monoclinic O₆V₂Zn (C2/m, #12) by HSE → calculated smallest direct gap 4.15 eV, crystallographic density D_x 3.75 g/cc, decomposition energy (negative if stable) 18 meV/atom; vs expt.: smallest direct gap = 2.6 eV (powder, diffuse reflectance); O6V2Zn (C2): density = 4.38 g/cm³ (single crystal, X-ray density)
orthorhombic BiSe₃Y (Pnma, #62) by HSE06+D3 → formation energy per atom -1.32 eV atom⁻¹
monoclinic GeSiTi (C2/c, #15), (111̄) surface by RPBE → RPBE adsorption energy of H -0.09 eV, energy of adsorption of OH (GGA-RPBE) -0.35 eV, ΔE_H* − ΔE_OH* from RPBE 0.25 eV
ScSiS3 (P-31m) by r²SCAN → incompressibility 24 GPa
chalcopyrite AgInSe₂ (I4̄2d, #122) by r²SCAN → volume 28.1 Å³ per atom; vs expt.: volume = 27.00 Å³/atom (diffraction)
MnAsSe4 (C2/m), (100) surface by r²SCAN+rVV10 → surface formation energy 0.18 J/m^2
trigonal AlC₈O₁₆Ti₄₈ (P31m, #157), no spin by r²SCAN → volume 12.4 Å³ per atom
cubic CNb₂ (Fd3̄m, #227), neutral C monovacancy by r²SCAN → change in total supercell magnetisation on introducing a vacancy 0.00 μB